Calculated properties

8H-zinc(II) sulfide by PET-OMat-S (machine-learned potential) -> volume 20 Å³/atom; vs expt.: volume = 19.71 Å³/atom (8-layer polytype, diffraction)
ordered HgS0.6Se0.4 (Cm, #8) by PBEsol -> formation enthalpy -0.2 eV/atom
GaAlSb2 (R3m) by HSE06@PBE -> calculated energy band gap 0.6 eV
ordered Ge1.5Si1.5N4 (P-6, #174), under biaxial strain of +1.5% in the (0001) plane by PBEsol -> ⟨σ∥⟩ (tension positive) 6.826 GPa
CaTiO3 (calcium titanium trioxide) (Pm-3m, #221) by PBE (remark: without LO-TO splitting) -> maximum zone-center phonon frequency (no LO-TO splitting) 560 cm-1
Bi2RuScO6 (R3, #146) by PBEsol -> electronic density of states near the Fermi level (within about 0.2 eV) 0.424 states/eV per atom, spin polarization ratio near the Fermi energy -90.89 %, largest local magnetic moment (spin contribution) 0.742 μB
TiSi2O6 (C222, #21) by RPBE -> volume 16 Å³/atom
Na4VF7 (P1, #1) by r2SCAN -> net magnetic moment μ 0.2 μB/atom
Mg5ZnO6 (P31m) by r2SCAN+D3(BJ) -> volume 12 Å³/atom
ZnGeN2 (R3m), at 3 GPa by PET-OMAD-S+D3(BJ) (machine-learned potential) -> softest optical mode frequency at q = 0 (negative if unstable) 115.6 cm-1
TiGe2N4 (R3m, #160) by WC -> volume 11 Å³/atom
TlBiS2 (R-3m) by SevenNet-0 (machine-learned potential) -> volume 28 Å³/atom; vs expt.: volume = 26.59 Å³/atom (295 K, diffraction)
MgGeO2 (P4mm) by PBE -> electron band mass 0.73 m0
zinc-blende copper monobromide by PBEsol+U -> volume 22 Å³/atom; vs expt.: volume = 23.03 Å³/atom (diffraction)
AlB2As3 (P-3m1, #164), at a pressure of 4.5 GPa by PBEsol+D3(BJ) -> electronic density of states near the Fermi level (within about 0.4 eV) 0.330 states/eV per atom
ordered Al0.5Ga0.5As (P-4m2, #115), same cell size and shape as AlGaP2 by GW (G0W0@PBE) -> calculated energy band gap 1.9 eV
ordered TiS0.5SeTe0.5 (P3m1, #156), under biaxial strain of +1.5% in the (0001) plane by rev-vdW-DF2 -> out-of-plane strain normal to (0001) -0.933 %
Sn3Zn2S5 (I4/mmm) by PBEsol (remark: without LO-TO splitting) -> maximum zone-center phonon frequency (no LO-TO splitting) 291 cm-1
Hf2VS4Se2, 2D sheet by PBE -> electron work function 5.8 eV
TlGaSeTe (Cm, #8) by optB88-vdW (remark: doubtful: it includes the strain energy of another functional's geometry) -> formation enthalpy -0.3 eV/atom
In3GaSb4 (P3m1), +1.5% biaxial strain in the (0001) plane by TPSS (remark: doubtful) -> electronic density of states near the Fermi level (within about 0.2 eV) 0.033 states/eV per atom
VSe2 (vanadium(IV) selenide), 2D sheet, biaxial strain ε∥ = +0.5% by PBEsol (remark: not the ground state; doubtful) -> electronic density of states near the Fermi level (within about 0.2 eV) 0.700 states/eV per atom, spin polarization ratio near the Fermi energy -11.45 %, largest local magnetic moment (spin contribution) 0.307 μB
HfTi5C3N3 (Cm), +1.2% biaxial strain in the (100) plane by r2SCAN -> electronic density of states near the Fermi level (within about 0.4 eV) 0.304 states/eV per atom, energy difference ΔE with respect to the unstrained lattice 5.424 meV per atom, ⟨σ∥⟩ (tension positive) 7.054 GPa
GeSiO4 (Cmmm), +2.4% uniaxial strain along [100], other dimensions held by PBEsol -> energy difference ΔE with respect to the unstrained lattice 8.038 meV per atom, uniaxial stress (tension positive) 12.01 GPa
TiAlAs (Fdd2), +2.4% biaxial strain in the (001) plane by optB88-vdW -> volume 17 Å³/atom
HfSeS, sheet by rSCAN (remark: doubtful) -> electron affinity (EA) 5.0 eV
CsPbBr2I (Pmmm, #47) by PBE -> ρ 4.503 g/cm³, mean distance to the closest neighbouring atom 3.269 angstrom, a 4.690 angstrom, lattice constant b 5.964 angstrom, c 16.53 angstrom, avg. NN distance at the Br site (2 neighbors) 3.023 angstrom
CsVMo2O8 (P-3m1, #164) by PBEsol+U -> largest local magnetic moment (spin contribution) 1.480 μB
ordered Ge0.25Si0.75O2 (Pmmm, #47), strained +1.5% in shear between [001] and [100] by rigid-ion Morse (force field) -> softest optical mode frequency at q = 0 (negative if unstable) 147.2 cm-1
Fe4Co3Pt (P4/mmm, #123) by EAM (force field) (remark: doubtful: it relaxed to a cell whose proportions differ from the given one's by over 8%) -> bulk elastic modulus 208 GPa
PbSe2O5 (P21/c) by r2SCAN -> volume 16 Å³/atom; vs expt.: volume = 15.58 Å³/atom (295 K, diffraction)
PtNi3Ge4 (Pm), +0.5% biaxial strain in the (100) plane by PBE -> volume 15 Å³/atom